Formula	Space group	System	Theory	Calculated band gap E$_g$ [eV]	experiment
Janus SnSSe	P3m1	+0.8% biaxial strain in the (0001) plane	GW (G0W0 from PBE)	1.2	SnSSe (alloy, P-3m1): band gap 1.59 eV (nanostructure, diffuse reflectance)
γ-Y$_2$Si$_2$O$_7$	-	-2.25% biaxial strain in the (001) plane	DFT (PBEsol)	5.0	-